{"compound": "HfAu2 intermetallic", "space_group": "I4/mmm", "method": "DFT (PBEsol)", "atomic volume [Å³ per atom]": 17.9}
{"compound": "iron antimonide FeSb2", "space_group": "Pnnm", "method": "DFT (PBE)", "mass per unit volume [g/cm³]": 8.037, "avg. NN distance rNN [angstrom]": 2.575, "lattice constant a [angstrom]": 5.757, "cell length b [angstrom]": 6.505, "c-axis lattice parameter [angstrom]": 3.303, "mean distance between the antimony site and the 4 closest atoms [angstrom]": 2.671, "experimental value": "density = 8.16 g/cm³ (loellingite, 298 K), a = 5.82, b = 6.52, c = 3.19 Å (marcasite, single crystal, on the paper's own axes)"}
{"compound": "NaH4N3C3O4", "space_group": "P-1", "system": "-1% uniaxial strain along [001]", "method": "PBE+D3(BJ)", "E_strained − E_unstrained [meV/atom]": 0.301, "uniaxial stress (tension positive) [GPa]": -0.840}
{"compound": "HgSiBi2", "space_group": "P3m1", "system": "at 6 GPa", "method": "r2SCAN meta-GGA", "N(E) within ~0.2 eV of EF [states/eV per atom]": 0.439, "avg. Fermi velocity vF [10⁵ m/s]": 5.359}
{"compound": "SnGe2Se3", "space_group": "C2/m", "system": "external pressure of 6 GPa", "method": "PBE0@PBE", "remark": "doubtful: the gap is so narrow that the bands may be crossed or inverted", "calculated smallest direct gap [eV]": 0.125}
{"compound": "GeScSbS4", "space_group": "R3m", "method": "r2SCAN meta-GGA", "calculated smallest direct gap [eV]": 0.538}
{"compound": "WNb3Se4Te4", "space_group": "P3m1", "method": "rVV10", "atomic volume [Å³ per atom]": 25.1}
{"compound": "lead titanium tin oxide Pb2TiSnO6", "space_group": "Pmm2", "system": "(100)-plane biaxial strain: +2%, cell clamped out of plane", "method": "DFT (PBEsol)", "remark": "doubtful", "hole conductivity effective mass (directional harmonic mean) [m_0]": 0.637}
{"compound": "strontium titanium ruthenium oxide Sr3TiRuO7", "space_group": "I4mm", "method": "DFT (PBE)", "remark": "doubtful", "N(E) within ~0.4 eV of EF [states/eV per atom]": 0.282, "maximum spin magnetic moment on a single atom [μB]": 0.471}
{"compound": "ZrSi3O8", "space_group": "Fmm2", "method": "MACE-MPA-0 (machine-learned potential)", "formation energy from the elements [eV/atom]": -3.00}
{"compound": "hafnium titanium aluminum nitride HfTi3AlN3", "space_group": "P-3m1", "system": "-1% axial strain in the [0001] direction", "method": "DFT-LDA", "E_strained − E_unstrained [meV/atom]": 1.366, "uniaxial stress (tension positive) [GPa]": -3.418}
{"compound": "BaCdAs2O7", "space_group": "P-1", "system": "+1.5% equibiaxial strain in (001)", "method": "DFT (PBEsol)", "atomic volume [Å³ per atom]": 14.8}